DFT results

MoFe2ScN [P4/mmm] | DFT-LDA (remark: not the ground state) | magnetic moment per atom 0.76 μB per atom
Nb2O5 [Fdd2] | DFT (r2SCAN) (remark: doubtful: it relaxed to a cell whose proportions differ from the given one's by over 8%) | average volume per atom 22.6 A^3/atom; vs measured: Nb2O5 (C2/c): volume 11.91 Å³/atom (diffraction)
ordered InAs₀.₅Sb₀.₅ [Pmn2₁, no. 31] | DFT (r2SCAN) | formation energy per atom -0.30 eV/atom
ZnCd₂MgTe₄ [Pmm2, no. 25] | DD-r2SCANH | calculated band-gap energy 2.45 eV
B3AlP3As [Amm2] | DFT (PBEsol) | transverse acoustic velocity vT in polycrystalline form 5.011 km s⁻¹ | Debye characteristic temperature from elastic data 682.0 K
InLuOSe₂ [P4/nmm, no. 129], lattice parameters set to LaInOSe₂ values | DFT (PBEsol) | lowest zone-centre optic mode frequency (negative when imaginary) -32.25 cm-1
SnBaSb₂O₈ [P3̄m1, no. 164] | TASK | conduction-band effective mass 0.42 mₑ
ZnAgCd₂Ba [I4mm, no. 107] | AM05 | average volume per atom 24.8 A^3/atom
SnIn₂AgAu₂ [P4̄m2, no. 115], ε_biax = -0.75% in the (001) plane | hybrid DFT (HSE06) (remark: doubtful) | elastic strain energy 0.868 meV atom⁻¹
TaLuO₄ [I4₁/a, no. 88] | DFT (r2SCAN) | static εr 22.0; vs measured: TaLuO4 (M'-type fergusonite, P2/a, P2/c): static permittivity 16.2 (ceramic, 300 K, infrared reflectivity fit)
ZnPdZr₄ [P4/mmm, no. 123] | r2SCAN+SOC | formation energy per atom -0.37 eV/atom
ordered MgS₀.₅Te₀.₅ [P3m1, no. 156] | DFT (PBEsol) | conduction-band effective mass 0.23 mₑ